DFT results

PBE0@PBE run on monoclinic AlB2N3 (space group Cm), neutral N vacancy (V(N)) (next to 1 B), 30 atoms per supercell (remark: doubtful) finished: calculated widest band gap in the vicinity of the Fermi level = 1.973 eV
rev-vdW-DF2 run on 2H-molybdenum(IV) telluride finished: calculated widest band gap in the vicinity of the Fermi level = 0.692 eV, calculated occupied-unoccupied gap = 0.692 eV [measured: band gap = 1.0 eV (2H)]
PBE0 run on 3C-carborundum finished: calculated widest band gap in the vicinity of the Fermi level = 2.997 eV, calculated occupied-unoccupied gap = 2.997 eV [measured: band gap = 2.39 eV (3C, 298 K)]
GGA-PBE run on ScAlN2 (space group P3m1), S substituting for N (site 3 of 6), 1 in 18 finished: calculated widest band gap in the vicinity of the Fermi level = 2.506 eV, calculated occupied-unoccupied gap = 0.000 eV
PBE0 run on In2SbAs (space group P-4m2), neutral As interstitial, 32-atom cell finished: calculated widest band gap in the vicinity of the Fermi level = 1.102 eV, calculated occupied-unoccupied gap = 1.102 eV, cell spin magnetic moment = 1 μB, maximum site-projected spin moment = 0.056 μB [measured: InAs0.50Sb0.50 (alloy, zinc blende, F-43m): band gap = 0.11 eV (film, 5 K, magneto-infrared transmission)]
SCAN run on orthorhombic SnPtS4 (space group Imma), neutral Sn-on-Pt antisite (Sn(Pt)), 24 atoms per supercell finished: calculated widest band gap in the vicinity of the Fermi level = 1.087 eV, calculated occupied-unoccupied gap = 1.087 eV
HSE run on monoclinic CDP (space group P21/m) finished: calculated widest band gap in the vicinity of the Fermi level = 7.105 eV, calculated occupied-unoccupied gap = 7.105 eV
HSE run on monoclinic ordered In0.5Al0.5N (space group Cm) finished: calculated widest band gap in the vicinity of the Fermi level = 1.896 eV, calculated occupied-unoccupied gap = 1.896 eV [measured: In0.5Al0.5N (alloy, wurtzite, P63mc): optical gap = 2.56 eV (film, sputtered on sapphire, degenerate n-type 10^20-10^21 cm-3, Burstein-Moss shifted)]
HSE06@PBE run on rhombohedral ordered PbSe0.5Te0.5 (space group R-3m), substitutional Cd on the Pb site (Cd(Pb)), 1/14 substitution finished: calculated widest band gap in the vicinity of the Fermi level = 1.050 eV, calculated occupied-unoccupied gap = 1.050 eV [measured: undoped PbSe0.5Te0.5 (alloy, Fm-3m): band gap = 0.3 eV (300 K, optical gap)]
GGA-PBEsol run on rhombohedral CuNbO3 (space group R-3c) finished: calculated widest band gap in the vicinity of the Fermi level = 0.343 eV, calculated occupied-unoccupied gap = 0.343 eV [measured: CuNbO3 (monoclinic, C2/m): band gap = 2.0 eV]
PBE+D3(BJ) run on monoclinic ordered Sn0.125Si0.875C (space group Pm), neutral Si vacancy (V(Si)) (site 1 of 7), 32 atoms per supercell finished: calculated widest band gap in the vicinity of the Fermi level = 0.970 eV, calculated occupied-unoccupied gap = 0.177 eV
r2SCAN0 run on orthorhombic ScPb2NbO6 (space group Amm2), substitutional N on the O site (N(O)) (next to 2 Sc), with 8.33% nitrogen (remark: doubtful) finished: calculated widest band gap in the vicinity of the Fermi level = 2.006 eV [measured: undoped ScPb2NbO6 (alloy, Pm-3m): band gap = 3.2 eV (optical absorption edge)]
HSE06@PBE run on rhombohedral GaAlO3 (space group R32), neutral Al-on-Ga antisite (Al(Ga)), 40 atoms per supercell finished: calculated widest band gap in the vicinity of the Fermi level = 5.557 eV, calculated occupied-unoccupied gap = 5.557 eV [measured: GaAlO3 (alloy, R-3c): band gap = 6.45 eV (film, XPS energy-loss onset)]
PBE0 run on cubic cesium hexaiodostannate(IV) (space group Fm-3m) finished: calculated widest band gap in the vicinity of the Fermi level = 2.419 eV, calculated occupied-unoccupied gap = 1.738 eV
r²SCAN run on MgZn2Te3 (space group Imm2), Al substituting for Zn, 1 in 10 finished: calculated widest band gap in the vicinity of the Fermi level = 2.006 eV, calculated occupied-unoccupied gap = 0.000 eV
GGA-PBEsol run on tetragonal Rb2CaZnF6 (space group P4/mmm), neutral Rb vacancy (V(Rb)), 30 atoms per supercell finished: calculated widest band gap in the vicinity of the Fermi level = 5.047 eV, calculated occupied-unoccupied gap = 0.000 eV
HSE run on geikielite (MgTiO3) (space group R-3) finished: calculated widest band gap in the vicinity of the Fermi level = 5.174 eV, calculated occupied-unoccupied gap = 5.174 eV [measured: band gap = 3.7 eV (298 K)]
HSE run on orthorhombic ordered SnS0.5Se0.5 (space group Pmn21), substitutional Al on the Sn site (Al(Sn)) (next to 3 Se), with 12.5% aluminum finished: calculated widest band gap in the vicinity of the Fermi level = 0.698 eV, calculated occupied-unoccupied gap = 0.698 eV, cell spin magnetic moment = 1 μB, maximum site-projected spin moment = 0.172 μB
HSE run on elemental phosphorus, substitutional Zn dopant (Zn(P)) in a sheet, 1/32 substitution finished: calculated widest band gap in the vicinity of the Fermi level = 1.708 eV, cell spin magnetic moment = 1 μB, maximum site-projected spin moment = 0.097 μB
HSE06@PBE run on 2H-tungsten disulphide (space group P63/mmc), neutral S vacancy (V(S)), 24 atoms per supercell finished: calculated widest band gap in the vicinity of the Fermi level = 0.943 eV, calculated occupied-unoccupied gap = 0.943 eV [measured: undoped WS2 (2H, P63/mmc): band gap = 1.4 eV (bulk, indirect)]
PBE+D3 run on SnGeSe4 (space group I-4), Al substituting for Sn, 12.5% Al finished: calculated widest band gap in the vicinity of the Fermi level = 1.202 eV, calculated occupied-unoccupied gap = 0.000 eV
HSE06@PBE run on Zn4SSeTe2 (space group Cm), neutral Te-on-S antisite, 32-atom cell finished: calculated widest band gap in the vicinity of the Fermi level = 1.923 eV, calculated occupied-unoccupied gap = 1.923 eV
HSE run on GeSiC2 (space group P3m1) finished: calculated widest band gap in the vicinity of the Fermi level = 2.590 eV, calculated occupied-unoccupied gap = 2.590 eV
rev-vdW-DF2 run on trigonal GeBi2Sb2Te7 (space group P3m1), substitutional Zr on the Bi site (Zr(Bi)) (site 2 of 2), 1/6 substitution finished: calculated widest band gap in the vicinity of the Fermi level = 0.382 eV, calculated occupied-unoccupied gap = 0.000 eV